DFT results

PET-OMat-S (machine-learned potential) gives Ba2 Fe1 O6 Ta1 [P4/mmm, no. 123] (remark: not the ground state) an elastic stiffness c44 of 96.47 GPa, a VRH Poisson's ratio of 0.235, an isotropic aggregate VP of 6.033 km/s, a vt (polycrystal) of 3.551 km/s and an elastic-constant Debye temperature TD of 487.4 K.

Experimentally, HgTe (F-43m) has a Poisson's ratio of 0.344 (isotropic average of measured elastic constants) and a longitudinal speed of sound of 2.76 km/s (298 K). Experimentally, HgTe (sphalerite, F-43m) has a Debye temperature of 142 K (0 K). r²SCAN+D3(BJ) predicts that rock-salt HgTe [Fm-3m, no. 225] has an elastic stiffness c44 of 16.99 GPa, a VRH Poisson's ratio of 0.340, an isotropic aggregate VP of 2.927 km/s, a vt (polycrystal) of 1.441 km/s and an elastic-constant Debye temperature TD of 159.1 K.

PET-OMAD-S (machine-learned potential) gives Ga1 In1 N4 Sb2 [R3m, no. 160] an elastic stiffness c44 of 48.67 GPa.

EAM (force field) gives Al3 Cu3 Ni2 [P-6m2, no. 187] an elastic stiffness c44 of 15.93 GPa.

MACE-MPA-0 (machine-learned potential) predicts that Sb2 Si1 Zn1 [R3m, no. 160] has an elastic stiffness c44 of 10.87 GPa, a VRH Poisson's ratio of 0.360, an isotropic aggregate VP of 3.626 km/s, a vt (polycrystal) of 1.694 km/s and an elastic-constant Debye temperature TD of 185.4 K.

LDA gives Hg5S3Se2 [I-4m2] an elastic stiffness c44 of 23.31 GPa, a VRH Poisson's ratio of 0.386, an isotropic aggregate VP of 3.204 km/s, a vt (polycrystal) of 1.383 km/s and an elastic-constant Debye temperature TD of 156.8 K.

r²SCAN+D3(BJ)-ATM predicts that Hg2SSe [P-4m2] (remark: doubtful) has an elastic stiffness c44 of 15.12 GPa, a VRH Poisson's ratio of 0.406, an isotropic aggregate VP of 3.031 km/s, a vt (polycrystal) of 1.204 km/s and an elastic-constant Debye temperature TD of 134.7 K.

SevenNet-l3i5 (machine-learned potential) gives TiTa3NbC5 [R3m] an elastic stiffness c44 of 199.3 GPa, a VRH Poisson's ratio of 0.266, an isotropic aggregate VP of 6.765 km/s, a vt (polycrystal) of 3.818 km/s and an elastic-constant Debye temperature TD of 567.1 K.

EAM (force field) predicts that L10 PdFe [P4/mmm] has an elastic stiffness c44 of 85.22 GPa, a VRH Poisson's ratio of 0.357, an isotropic aggregate VP of 4.971 km/s, a vt (polycrystal) of 2.346 km/s and an elastic-constant Debye temperature TD of 331.2 K.

PET-OMAD-S (machine-learned potential) predicts that Br2 Li4 Se2 Sr1 [P4/mmm, no. 123] has an elastic stiffness c44 of 3.77 GPa.

When CdTe (sphalerite, F-43m) is measured, the Debye temperature is 163 K (0 K). When CdTe (zincblende, F-43m) is measured, the Poisson's ratio is 0.41, the longitudinal speed of sound is 3.4 km/s (300 K) and the transverse speed of sound is 1.7 km/s (300 K). Stillinger-Weber (force field) gives wurtzite CdTe [P6₃mc, no. 186] an elastic stiffness c44 of 18.22 GPa, a VRH Poisson's ratio of 0.298, an isotropic aggregate VP of 3.435 km/s, a vt (polycrystal) of 1.844 km/s and an elastic-constant Debye temperature TD of 189.3 K.

MACE-MPA-0 (machine-learned potential) gives Li2Fe2PAs [P4mm] an elastic stiffness c44 of 32.55 GPa.